DFT results

When Ta2Pt2GaAl [P-4m2] is calculated with hybrid DFT (HSE06), the calculated direct gap E_g^dir is 1.29 eV, the theoretical density is 12.94 g/cm3 and the E_compound − E_competing phases is 25 meV/atom.
When Zr2Be [I4/mcm] is calculated with PBEsol with the coupling to phonons, the γ is 15.34 mJ/(mol K²).
We ran r2SCAN+rVV10 on CsSn2Br5 [I4/mcm] and found that its mean atomic volume is 33.8 Å³ per atom. Experimentally, it has a volume of 34.36 Å³/atom (diffraction).
When CsScSe2 [R-3m] (gap: own, wavelength: 589, thickness: 500) is calculated with r2SCAN+rVV10 with independent particles and r2SCAN+rVV10's gap, where absorption reaches 1 per μm (remark: by direct transitions alone, 0.78 eV above the indirect gap), the E(α = 1 μm⁻¹) is 2.39 eV.
We ran DFT (r2SCAN) on Pa2O3N [P-4m2] and found that its ΔH_f is -3.45 eV per atom.
We ran hybrid DFT (HSE06) on NaMnSb [Cmcm] and found that its calculated direct gap E_g^dir is 1.55 eV.
We ran r2SCAN+rVV10 on YCuS2 [Pnma] and found that its ΔH_f is -1.61 eV per atom.
When MgCuAl [Imma] is calculated with DFT (r2SCAN), the photon-energy span of the hyperbolic band is 0.00 eV, the CIELAB chroma C*_ab is 0.00, the L* is 88, the a* is 0.00, the b* component in CIE L*a*b* color space is 0.00 and the lowest principal plasma energy is 5.45 eV.
When BaLa3SnSe3 [Pm-3m] (element: La) is calculated with r2SCAN+rVV10, the electric field gradient V_zz at the La site is -11.13 10²¹ V/m², the La quadrupolar asymmetry parameter η_Q is 0.00, the ¹³⁹La quadrupolar coupling constant is 55.44 MHz and the frequency of the ¹³⁹La ±5/2 ↔ ±7/2 NQR transition is 11.88 MHz.
We ran DFT (r2SCAN) on LaLu2Ag [P4/mmm] and found that its theoretical density is 8.82 g/cm3, its cohesion energy is 3.96 eV per atom and its electronic DOS g(E_F) is 1.104 per eV per atom.
When La3ThPt3 [R-3c] is calculated with r2SCAN, from the Fermi surface, the average plasma frequency is 2.15 eV.
We ran r2SCAN+rVV10 on Li2ZnGa [R-3m] and found that its ΔH_f is -0.32 eV per atom.
We ran DFT (r2SCAN) on Rh2O3 [Pbcn] and found that its ΔH_f is -0.89 eV per atom. When Rh2O3 (phase not stated) is measured, the formation enthalpy is -383 kJ/mol (298 K).
We ran DFT (r2SCAN) on InSe [C2/m] and found that its total magnetic moment per atom is 0.00 Bohr magnetons per atom.
When SbPO4 [Cm] is calculated with hybrid DFT (HSE06), the ε_∞ is 3.15, the lowest zone-center optical phonon frequency is 105 cm⁻¹ and the highest Γ-point phonon frequency including LO–TO splitting is 1213 cm⁻¹.
We ran DFT (r2SCAN) on LaBiO2Cl2 [P4mm] and found that its total magnetic moment per atom is 0.00 Bohr magnetons per atom.
We ran r2SCAN+rVV10 on rock-salt silver bromide and found that its theoretical density is 6.61 g/cm3, its E_compound − E_competing phases is -53 meV/atom and its cohesion energy is 2.76 eV per atom. In experiments on AgBr (Fm-3m), the density is 6.47 g/cm³ (face centered cubic) and the cohesive energy is 2.55 eV per atom.
We ran DFT (r2SCAN) on K2TlAsS3 [Cm] and found that its mean atomic volume is 28.3 Å³ per atom.
When Cs2AgIrF6 [Fm-3m] is calculated with DFT (r2SCAN), the r2SCAN electronic dielectric constant is 2.96.
When Ca2BeN2 [I4/mmm] is calculated with hybrid DFT (HSE06), the mean atomic volume is 14.4 Å³ per atom.
When LaBi3O4Cl4 [Amm2] is calculated with hybrid DFT (HSE06), the calculated direct gap E_g^dir is 3.68 eV, the calculated band gap with SOC is 3.22 eV, the theoretical density is 6.94 g/cm3 and the E_compound − E_competing phases is -4 meV/atom.
When CdSbSe [R-3m] is calculated with r2SCAN+rVV10, the theoretical density is 5.76 g/cm3, the E_compound − E_competing phases is 112 meV/atom and the cohesion energy is 2.65 eV per atom.
We ran DFT (r2SCAN) on Sr2Ti2O5 [P4/mmm] and found that its lowest principal plasma energy is 2.12 eV, its solar absorptance of a flat surface is 68 %, its plasmonic figure of merit −ε′/ε″ at 633 nm is 0.00, its spectral reflectance at 633 nm is 30 %, its daylight transmittance at a film thickness of 10 nm is 93 % and its polarised reflectance contrast ΔR at 633 nm is 60 points.
When NaTlPtS2 [Cmc2_1] is calculated with DFT-PBE (remark: without LO-TO splitting), the highest-frequency Γ mode without LO–TO splitting is 326 cm⁻¹.